Crystal; Symmetry; Functional; Theoretical bandgap energy [eV]; experimental value
orthorhombic strontium stannate; No. 62; DD-r2SCANH with spin-orbit coupling; 4.8; band gap = 4.1 eV
Ba3O6Se; No. 148; HSE06; 4.8; -
orthorhombic perovskite cadmium metastannate; -; HSE06; 2.6; optical gap = 3.0 eV (at an unstated temperature)
O4SnZr; No. 65; an optimally tuned hybrid with spin-orbit coupling; 4.7; -
HfAsS; Immm; r2SCAN+rVV10; 0.0; -
Ca2O8Ti3; No. 12; HSE06; 4.4; -
GeNiO2; No. 4; r2SCAN+U; 2.2; -
F2O5S2; No. 114; DD-r2SCANH; 11.6; -